Calculated properties

When the (0 1 0) face of monoclinic strontium metatantalate (SrTa2O6) (C2/m, no. 12) (5.8 Å film) is calculated with DFT-PBEsol, the E_vac − E_VBM is 6.78 eV. When a (0 1 0)-oriented orthorhombic Ir3B2 surface (Fdd2, no. 43) (12.0 Å film) is calculated with DFT (LDA), the density of electronic states g(E) within roughly 0.2 eV on either side of the Fermi level is 0.637 states/eV per atom. When a (1 0 0)-oriented tetragonal Zr4TiIn3 surface (I4/mmm, no. 139) (4.3 Å film) is calculated with HSE03, the theoretical band gap is 0.00 eV. We ran DFT-PBEsol on a (11-20)-oriented rhombohedral MgCdTe2 surface (R3m, no. 160) (9.2 Å film) and found that its E_vac − E_VBM is 5.56 eV. When a (1 0 0)-oriented orthorhombic VIr5 surface (Cmmm, no. 65) (7.6 Å film) is calculated with DFT-PBEsol, the workfunction is 5.30 eV. We ran HSE12s on Hf3Pd4Si4 (Immm) and found that its density of electronic states g(E) within roughly 0.4 eV on either side of the Fermi level is 0.243 states/eV per atom. When neutral V_Al (9-fold site) in orthorhombic Ta5Al3 (Fmmm, no. 69) (32-atom cell) is calculated with DFT-PBEsol, the density of electronic states g(E) within roughly 0.4 eV on either side of the Fermi level is 0.567 states/eV per atom. When monoclinic Ba2Sc2O2Te3 (C2/m, no. 12) is calculated with vdW-DF2, the electron band mass is 0.60 mₑ. When cubic cadmium oxide (CdO) (Pm-3n, no. 223) is calculated with N12, the V/N is 20.0 Å³ per atom. Experiment gives CdO (Fm-3m) a volume of 12.94 Å³/atom (diffraction). When a (0001)-oriented trigonal Ir2Pt surface (P-3m1, no. 164) (6.7 Å film) is calculated with DFT-PBEsol, the surface formation energy is 2.97 J m⁻². When a (1 1 0)-oriented tetragonal MnAlSi surface (I4mm, no. 107) (4.2 Å film) is calculated with DFT-r2SCAN, the total magnetic moment per atom is 0.67 Bohr magnetons per atom. We ran PET-MAD-S 1.6 (machine-learned potential) on I_Se (site 2 of 3) in monoclinic gallium(III) selenide (1 in 30) and found that its ΔE_sub is 0.73 eV. We ran DFT-r2SCAN on Nb_V in orthorhombic VRuPtNi (Pmmm, no. 47) (1 in 8) and found that its cell length a is 3.584 Å, its lattice parameter b is 3.726 Å, its unit-cell parameter c is 3.930 Å, its average distance from the dopant site to its 12 nearest neighbors is 2.695 Å and its atomic volume change ΔΩ/Ω0 is 1.166 %. When neutral V_Br in a sheet of LuH2Br (32-atom cell) is calculated with r2SCAN+rVV10, the E_vac − E_VBM is 4.21 eV. We ran DFT-PBEsol on cubic HfIrCoAl (F-43m, no. 216) and found that its theoretical band gap is 0.00 eV. We ran HSE06@PBE on an ultrathin sheet of monoclinic BiSbSTe2 (Cm, no. 8) (2 layers) (remark: doubtful) and found that its CBM depth below vacuum is 3.90 eV. We ran BEEF-vdW on Li_Ga in wolframite-type gallium tantalate (P2/c, no. 13) (1 in 4) and found that its theoretical largest eigenvalue gap in the neighborhood of the Fermi level is 3.521 eV and its theoretical energy separation between the highest filled and lowest empty states is 0.000 eV. When undoped GaTaO4 (P2/c) is measured, the band gap is 4.61 eV (powder, diffuse reflectance). We ran BEEF-vdW on the (0001) surface of IrZnIn2 (P63/mmc) (8.6 Å film) (remark: doubtful: it includes the strain energy of another functional's geometry) and found that its surface formation energy is 0.78 J m⁻². We ran DFT-r2SCAN on a (0 0 1)-oriented monoclinic SrOsO3 surface (C2/m, no. 12) (16.4 Å film) and found that its average nearest-neighbor distance is 2.005 Å, its film thickness (nucleus to nucleus) is 14.98 Å and its shortest interatomic distance is 1.732 Å. When S_Se (site 2 of 3) in monoclinic Na2GeSe3 (P2_1/c, no. 14) (1 in 12) is calculated with DFT-HSE06, the theoretical largest eigenvalue gap in the neighborhood of the Fermi level is 2.731 eV and the theoretical energy separation between the highest filled and lowest empty states is 2.731 eV. In the lab, undoped Na2GeSe3 (P21/c) shows a band gap of 2.6 eV (absorption edge in optical transmission). When Au substituting for Pd in YPdGe2 (C2/m) (1 in 8) is calculated with MACE-MPA-0 (machine-learned potential), the ΔE_sub is 0.88 eV. When an ultrathin sheet of UNI is calculated with DFT-r2SCAN (remark: doubtful), the workfunction is 4.46 eV. When Cu_Ru in cubic Ta2CrRu (Fm-3m, no. 225) (1 in 8) is calculated with TM, the density of electronic states g(E) within roughly 0.4 eV on either side of the Fermi level is 0.434 states/eV per atom. When Nb4Co4Si3Ge (P-43m) is calculated with DFT-PBEsol, the electron band mass is 0.22 mₑ.